DFT results

When tetragonal CSe2 (carbon diselenide) in P4_2/mnm, no. 136 is calculated with r²SCAN0, the computed bandgap is 4.16 eV.
We ran DFT (PBEsol) on Nb2Cr3Ru in R-3m and found that its computed bandgap is 0.00 eV.
We ran rVV10 on hexagonal K4Na2SbBi in P-6m2, no. 187 (-1.2% [1-100] uniaxial strain) (remark: doubtful: the gap is so narrow that the bands may be crossed or inverted) and found that its computed min. direct gap is 0.062 eV.
We ran non-SCC DFTB+LJ (tight binding) on monoclinic C30H18 in C2/c, no. 15 and found that its computed bandgap is 1.80 eV.
Experimentally, La2MnNiO6 (B-site ordered monoclinic double perovskite, P21/c) has a saturation moment per atom of 0.425 μB (ceramic, 10 K, SQUID-VSM magnetometry). When rhombohedral La2MnNiO6 in R-3, no. 148 is calculated with DFT (PBEsol), the magnetization M is 0.50 μB/atom.
As measured, TaS2 (P63/mmc) has a formation enthalpy of -354 kJ/mol (powder, Kubaschewski's thermochemical tables). We ran r²SCAN+D3(BJ) on 2H-tantalum disulfide and found that its formation energy from the elements is -1.26 eV atom⁻¹.
We ran PET-OMat-S (machine-learned potential) on tetragonal MnFePd2Ni4 in P4/mmm, no. 123 and found that its arithmetic mean of the Voigt and Reuss shear moduli is 81.64 GPa, its isotropic Young's modulus in the Voigt–Reuss–Hill (VRH) scheme is 210.8 GPa, its elastic stiffness constant C11 is 237.1 GPa, its elastic stiffness constant C12 is 132.8 GPa, its elastic stiffness constant C13 is 137.1 GPa and its elastic stiffness constant C33 is 226.9 GPa.
We ran r2SCAN meta-GGA on orthorhombic BaCaPb4 in Pnma, no. 62 (+4.5% equibiaxial strain in (010)) and found that its a-axis lattice constant is 9.947 angstrom, its b is 7.003 angstrom, its lattice parameter c is 12.33 angstrom, its crystallographic density Dx is 7.783 g/cm3, its average nearest-neighbor distance is 3.275 angstrom and its shortest center-to-vertex distance in the Ca coordination polyhedron is 3.232 angstrom.
We ran DFT (PBEsol) on monoclinic NaAuTeSe2 in C2/c, no. 15 and found that its B0 is 27 GPa.
When rhombohedral Si3Ge6C in R3m, no. 160 (+2% [0001] uniaxial strain, lateral dimensions fixed) is calculated with DFT (PBEsol), the computed bandgap is 0.00 eV.
We ran r2SCAN meta-GGA on hexagonal In2ZrC in P6_3/mmc, no. 194 and found that its V/N is 18.8 Å³/atom.
We ran r2SCAN meta-GGA on rhombohedral Ta2Co3NiSi6 in R3m, no. 160 (pressure: 12 GPa) and found that its a-axis lattice constant is 3.754 angstrom, its lattice parameter c is 38.49 angstrom, its crystallographic density Dx is 8.123 g/cm3, its average nearest-neighbor distance is 2.271 angstrom, its shortest center-to-vertex distance in the Ni coordination polyhedron is 2.295 angstrom and its largest Ni–ligand distance in the first coordination shell is 2.305 angstrom.
When Mg4AuCu2Al in C2/m (+2.25% shear strain between [100] and [010]) is calculated with HSE06 hybrid DFT, the DOS within ~0.2 eV of EF is 0.215 states/eV per atom.
We ran DFT (PBEsol) on gamma-TeO2 in P212121 (+2% uniaxial strain along [001]) and found that its hole effective mass (harmonic mean over directions) is 3.530 m_0, its median of the optical transition energies is 5.939 eV, its strain-induced change in total energy is 0.515 meV per atom and its σ_uniaxial (tensile > 0) is 0.712 GPa.
We ran SevenNet-0 (machine-learned potential) on rhombohedral NaScBi2O6 in R3, no. 146 and found that its arithmetic mean of the Voigt and Reuss shear moduli is 37.95 GPa, its isotropic Young's modulus in the Voigt–Reuss–Hill (VRH) scheme is 99.13 GPa, its elastic stiffness constant C11 is 152.5 GPa, its elastic stiffness constant C12 is 73.19 GPa, its elastic stiffness constant C13 is 56.91 GPa and its elastic stiffness constant C33 is 106.0 GPa.
We ran PBEsol+DMFT on orthorhombic Mn3CoPtNi7 in Pmm2, no. 25 and found that its largest paramagnetic-state d-shell local moment at long times is 3.587 μ_B and its largest instantaneous d-shell moment m_inst is 3.745 μ_B.
When trigonal BaFeCoO6 in P312, no. 149 (pressure: 1.5 GPa) is calculated with DFT (PBEsol), the B0 is 111 GPa.
We ran PET-OMAD-S (machine-learned potential) on LaTa2Sn2 in I4/mmm and found that its V/N is 23.3 Å³/atom.
When monoclinic Be2ZnCd2SSe4 in Cc, no. 9 (P1-ordered, unlike-pair fraction 58%) is calculated with PBEsol+D3(BJ), the computed bandgap is 1.48 eV.
When NbNi3 in P63/mmc is calculated with r2SCAN meta-GGA, the crystallographic density Dx is 9.282 g/cm3, the average nearest-neighbor distance is 2.498 angstrom, the a-axis lattice constant is 5.091 angstrom, the lattice parameter c is 4.288 angstrom and the shortest Ni–X distance (X any atom) is 2.482 angstrom.
We ran PET-OMat-S (machine-learned potential) on Zr2CoNiSi2 in R-3m and found that its elastic stiffness constant C44 is 45.02 GPa, its VRH Poisson's ratio is 0.369, its longitudinal wave velocity of the polycrystalline aggregate is 5.514 km/s, its polycrystalline transverse sound velocity is 2.513 km/s and its elastic Debye temperature θD is 329.1 K.
When monoclinic H2NiO2 in C2/m, no. 12 is calculated with DFT-LDA, the magnetization M is 0.00 μB/atom.
When tetragonal FePt6Cu in I4/mmm, no. 139 is calculated with r2SCAN meta-GGA, the DOS within ~0.4 eV of EF is 0.868 states/eV per atom and the maximum local spin moment is 3.472 μ_B.
When Mg2Zn4SeTe5 in P3m1 is calculated with PET-OMat-S (machine-learned potential), the elastic stiffness constant C44 is 14.08 GPa, the VRH Poisson's ratio is 0.310, the longitudinal wave velocity of the polycrystalline aggregate is 3.619 km/s, the polycrystalline transverse sound velocity is 1.900 km/s and the elastic Debye temperature θD is 203.3 K.